crystal & space group & system & theory & result & lab value \\
\hline
zinc blende ZnS & F-43m, #216 & +2% (001) biaxial strain & Stillinger-Weber (force field) & volume 20.0 Å³ per atom & unstrained ZnS (F-43m): volume = 20.51 Å³/atom (diffraction) \\
hexagonal NbC (niobium carbide) & P63/mmc, #194 & lattice fixed to that of NbN & PBEsol & mean distance to the nearest neighbour 2.193 Å; mean distance from the C site to its 6 nearest neighbours 2.193 Å & - \\
orthorhombic BN (boron nitride) & Fmm2, #42 & - & rev-vdW-DF2 & lattice constant a 2.514 Å; lattice constant b 6.598 Å; lattice constant c 4.348 Å; density 2.286 g/cm³; mean distance to the nearest neighbour 1.450 Å; shortest distance from B to its first shell of neighbours 1.450 Å & BN (cubic (zincblende), F-43m): density = 3.5 g/cm³ (X-ray lattice constant) \\
rock-salt BaSe & Fm-3m & - & PBEsol & volume 35.3 Å³ per atom & volume = 35.94 Å³/atom (diffraction) \\
trigonal InAl2P3 & P3m1, #156 & - & LAK & computed band gap 2.03 eV & - \\
B2 cesium bromide & - & - & PBEsol+D3 & mean electron effective mass 0.29 electron masses & - \\
half-Heusler lithium zinc arsenide & F-43m, #216 & at 12 GPa & GW (G0W0 from PBE) & computed band gap 1.27 eV & LiZnAs (F-43m) at ambient pressure: band gap = 1.51 eV \\
3C-gallium phosphide & - & -2.4% (001) biaxial strain & SCAN & hole mass (harmonic mean over directions) 0.224 m_e; energy relative to the unstrained cell 10.41 meV/atom; mean in-plane stress, positive in tension -3.761 GPa & unstrained GaP (F-43m): hole mass = 0.67 m_e (300 K) \\
AuIn2 & Fm-3m & -3% biaxial strain in the (001) plane, other dimensions held & r2SCAN & resistivity at 300 K 5.8 μΩ cm & unstrained AuIn2 (Fm-3m): resistivity = 8 μΩ cm (295 K, quoted from Jan et al.) \\
rock-salt HfC & Fm-3m & -1% biaxial strain in the (001) plane & PBEsol & density 13.15 g/cm³; mean distance to the nearest neighbour 2.280 Å; shortest distance from C to its first shell of neighbours 2.280 Å; longest distance from C to its first shell of neighbours 2.313 Å; strain normal to the (001) plane 0.402 % & unstrained HfC (cubic, Fm-3m): density = 12.3 g/cm³ (293 K) \\
B3 zinc oxide & - & at 9 GPa & rigid-ion Morse (force field) & volume 11.1 Å³ per atom & ZnO (P63mc) at ambient pressure: volume = 11.90 Å³/atom (293 K, diffraction) \\
zinc blende cadmium sulfide & - & - & LDA & computed band gap 0.95 eV & band gap = 2.48 eV (cubic) \\
orthorhombic Sr2PdO3 & Immm, #71 & - & r2SCAN & formation energy -2.32 eV per atom & - \\
tetragonal B2AsBi & P-4m2, #115 & lattice fixed to that of B2AsSb & PBEsol & computed smallest direct gap 0.698 eV & - \\
Al3InP4 & P-43m & - & PBEsol & bulk modulus 82 GPa & - \\
tetragonal silver indium sulfide & - & - & PBEsol & elastic constant C33 75.18 GPa; elastic constant C44 23.09 GPa; Poisson's ratio (Hill average) 0.381; longitudinal speed of sound in a polycrystal 4.122 km/s; transverse speed of sound in a polycrystal 1.806 km/s; elastic Debye temperature 210.9 K & Debye temperature = 201 K (chalcopyrite) \\